1. ScTaRuIn (P4mm): PET-MAD-S 1.6 (machine-learned potential) G_H 54.87 GPa, VRH-averaged elastic modulus E 140.4 GPa, C11 236.3 GPa, C12 62.89 GPa, C13 56.33 GPa, C33 153.4 GPa
2. PtCu (Pmmn, No. 59): PET-OMAD-S (machine-learned potential) G_H 61.54 GPa, VRH-averaged elastic modulus E 167.7 GPa, ν (Hill average) 0.363, longitudinal sound velocity v_l (polycrystalline) 4.237 km s⁻¹, speed of sound (shear waves, polycrystal) 1.965 km s⁻¹, elastic Debye temperature θ_D 276.9 K [experiment: PtCu (R-3m): Debye temperature = 314 K (from the low-temperature heat capacity, on a sample with 50.44 at.% Pt)]
3. Ni7Ge3Si (P-6m2, No. 187): SevenNet-l3i5 (machine-learned potential) G_H 37.94 GPa, VRH-averaged elastic modulus E 106.4 GPa, C11 258.5 GPa, C12 200.0 GPa, C13 115.9 GPa, C33 266.7 GPa
4. Ag9Cu (P4/m, No. 83): GFN1-xTB (tight binding) G_H 21.36 GPa, VRH-averaged elastic modulus E 60.18 GPa, C11 133.0 GPa, C12 95.69 GPa, C13 101.4 GPa, C33 127.8 GPa
5. SnSi6C3Ge4 (R3m, No. 160): PET-MAD-S 1.6 (machine-learned potential) G_H 58.07 GPa, VRH-averaged elastic modulus E 147.0 GPa, C11 177.5 GPa, C12 60.60 GPa, C13 58.39 GPa, C33 238.2 GPa
6. UPd2Al3 (P6/mmm, No. 191): PET-OMat-S (machine-learned potential) (remark: not the ground state) G_H 61.82 GPa, VRH-averaged elastic modulus E 157.9 GPa, C11 183.9 GPa, C12 75.93 GPa, C13 78.65 GPa, C33 233.3 GPa
7. C6Br6 (P2_1/c, No. 14), fixed C6Cl6 cell: rVV10 G_H 19.07 GPa, VRH-averaged elastic modulus E 50.31 GPa, ν (Hill average) 0.319
8. RuPN (Cm, No. 8): PET-OMat-S (machine-learned potential) G_H 143.4 GPa, VRH-averaged elastic modulus E 355.9 GPa, highest Γ-point phonon frequency of the simulation cell 740.8 cm^-1, configurational energy (Pmn21 ordering taken as zero) 50.92 meV/atom, ν (Hill average) 0.241, longitudinal sound velocity v_l (polycrystalline) 7.795 km s⁻¹
9. CoFeAs (P4/nmm): PET-OMat-S (machine-learned potential) G_H 36.54 GPa, VRH-averaged elastic modulus E 100.2 GPa, C11 191.4 GPa, C12 71.26 GPa, C13 89.15 GPa, C33 318.7 GPa
10. Ir4AgCu (Amm2): PET-OMat-S (machine-learned potential) G_H 91.61 GPa, VRH-averaged elastic modulus E 243.1 GPa, ν (Hill average) 0.327, longitudinal sound velocity v_l (polycrystalline) 4.474 km s⁻¹, speed of sound (shear waves, polycrystal) 2.270 km s⁻¹, elastic Debye temperature θ_D 309.7 K
11. NaIn2GaI4 (P2/m): PBEsol G_H 7.91 GPa, VRH-averaged elastic modulus E 20.77 GPa, ν (Hill average) 0.313, longitudinal sound velocity v_l (polycrystalline) 2.473 km s⁻¹, speed of sound (shear waves, polycrystal) 1.291 km s⁻¹
12. Hf5Mn4Cu (P4/mmm, No. 123): MACE-MPA-0 (machine-learned potential) G_H 70.02 GPa, VRH-averaged elastic modulus E 176.5 GPa, C11 227.6 GPa, C12 67.12 GPa, C13 77.76 GPa, C33 204.6 GPa
13. ordered In0.25Ga0.75N (Pmm2, No. 25): PET-OMat-S (machine-learned potential) G_H 88.86 GPa, VRH-averaged elastic modulus E 222.7 GPa, ν (Hill average) 0.253, Vickers hardness (empirical model) 13.42 GPa, longitudinal sound velocity v_l (polycrystalline) 6.591 km s⁻¹, speed of sound (shear waves, polycrystal) 3.790 km s⁻¹
14. BaDyO6I (P312): SevenNet-0 (machine-learned potential) G_H 30.33 GPa, VRH-averaged elastic modulus E 79.54 GPa, C11 152.0 GPa, C12 85.03 GPa, C13 40.88 GPa, C33 69.95 GPa
15. Mg3CdWO6 (R3m, No. 160): PET-OMat-S (machine-learned potential) G_H 30.59 GPa, VRH-averaged elastic modulus E 84.03 GPa, C11 165.5 GPa, C12 124.3 GPa, C13 54.82 GPa, C33 202.1 GPa
16. CaMgZn2Al2 (P-3m1, No. 164): SevenNet-0 (machine-learned potential) G_H 19.17 GPa, VRH-averaged elastic modulus E 50.64 GPa, C11 98.11 GPa, C12 48.05 GPa, C13 32.28 GPa, C33 45.56 GPa
17. VWMnGe (F-43m, No. 216): MACE-MPA-0 (machine-learned potential) (remark: not the ground state) G_H 29.98 GPa, VRH-averaged elastic modulus E 84.32 GPa, C11 170.2 GPa, C12 140.4 GPa, C44 47.62 GPa, ν (Hill average) 0.406
18. KPN2 (Fd-3m, No. 227): PET-MAD-S 1.6+D3(BJ) (machine-learned potential) G_H 114.9 GPa, VRH-averaged elastic modulus E 285.6 GPa, C11 267.8 GPa, C12 143.9 GPa, C44 173.6 GPa, ν (Hill average) 0.243
19. Cu4GeTe5 (R-3m, No. 166): r2SCAN G_H 31.33 GPa, VRH-averaged elastic modulus E 82.16 GPa, C11 112.1 GPa, C12 49.86 GPa, C13 55.90 GPa, C33 105.8 GPa
20. MnBeSeTe (P3m1, No. 156): MACE-MPA-0 (machine-learned potential) G_H 16.36 GPa, VRH-averaged elastic modulus E 43.82 GPa, C11 65.21 GPa, C12 28.72 GPa, C13 32.12 GPa, C33 101.8 GPa
21. RbKNaSb (P6_3mc, No. 186): SevenNet-l3i5 (machine-learned potential) G_H 7.16 GPa, VRH-averaged elastic modulus E 18.26 GPa, C11 25.93 GPa, C12 11.68 GPa, C13 7.39 GPa, C33 19.59 GPa
22. SrMg2Au2Al2 (R-3m, No. 166): PET-MAD-S 1.6 (machine-learned potential) G_H 32.09 GPa, VRH-averaged elastic modulus E 81.63 GPa, C11 132.8 GPa, C12 52.27 GPa, C13 31.84 GPa, C33 71.86 GPa
23. Li6H2ClF3 (Cm, No. 8): r2SCAN G_H 21.66 GPa, VRH-averaged elastic modulus E 55.19 GPa, ν (Hill average) 0.274, longitudinal sound velocity v_l (polycrystalline) 6.026 km s⁻¹, speed of sound (shear waves, polycrystal) 3.363 km s⁻¹
24. Ti4Ga2S (C2/m, No. 12): PET-OMat-S (machine-learned potential) G_H 43.89 GPa, VRH-averaged elastic modulus E 116.9 GPa, ν (Hill average) 0.332, longitudinal sound velocity v_l (polycrystalline) 5.739 km s⁻¹, speed of sound (shear waves, polycrystal) 2.880 km s⁻¹, elastic Debye temperature θ_D 379.5 K
25. FrK2Ag3Sb2 (R-3m, No. 166), fixed FrRb2Ag3Sb2 cell: r2SCAN G_H 8.99 GPa, VRH-averaged elastic modulus E 22.52 GPa, C11 24.73 GPa, C12 7.88 GPa, C13 11.36 GPa
26. Ga3AlBAs5 (R3m, No. 160), fixed Ga3AlBP5 cell: PET-OMat-S (machine-learned potential) G_H 35.49 GPa, VRH-averaged elastic modulus E 96.87 GPa, C11 173.7 GPa, C12 88.14 GPa, C13 82.47 GPa, C33 226.2 GPa
27. Ga4Al2AsSb5 (C2, No. 5): MACE-MPA-0 (machine-learned potential) G_H 26.38 GPa, VRH-averaged elastic modulus E 67.53 GPa, ν (Hill average) 0.280, Vickers hardness (empirical model) 3.983 GPa, longitudinal sound velocity v_l (polycrystalline) 4.196 km s⁻¹, speed of sound (shear waves, polycrystal) 2.319 km s⁻¹
28. Ir3RhCo6 (P3m1, No. 156): MACE-MPA-0 (machine-learned potential) G_H 127.8 GPa, VRH-averaged elastic modulus E 330.0 GPa, C11 493.8 GPa, C12 195.7 GPa, C13 143.1 GPa, C33 428.3 GPa
29. C3BrN (P21/m): PET-MAD-S 1.6+D3(BJ) (machine-learned potential) G_H 5.61 GPa, VRH-averaged elastic modulus E 14.64 GPa, ν (Hill average) 0.304
30. MnFe4Pt2Ni (P2/m), P2/m order: MACE-MPA-0 (machine-learned potential) G_H 74.56 GPa, VRH-averaged elastic modulus E 194.8 GPa, highest Γ-point phonon frequency of the simulation cell 250.8 cm^-1, configurational energy (Pmmm ordering taken as zero) 11.11 meV/atom, ν (Hill average) 0.306, longitudinal sound velocity v_l (polycrystalline) 4.798 km s⁻¹
31. ordered Cs2RbSb0.5P0.5 (P-6m2, No. 187): PET-MAD-S 1.6 (machine-learned potential) G_H 5.20 GPa, VRH-averaged elastic modulus E 13.55 GPa, C11 18.10 GPa, C12 10.37 GPa, C13 4.82 GPa, C33 26.67 GPa
32. Mg5CdS2Se4 (P1, No. 1): PET-MAD-S 1.6 (machine-learned potential) G_H 18.24 GPa, VRH-averaged elastic modulus E 48.89 GPa, ν (Hill average) 0.340, longitudinal sound velocity v_l (polycrystalline) 4.754 km s⁻¹, speed of sound (shear waves, polycrystal) 2.339 km s⁻¹, elastic Debye temperature θ_D 265.7 K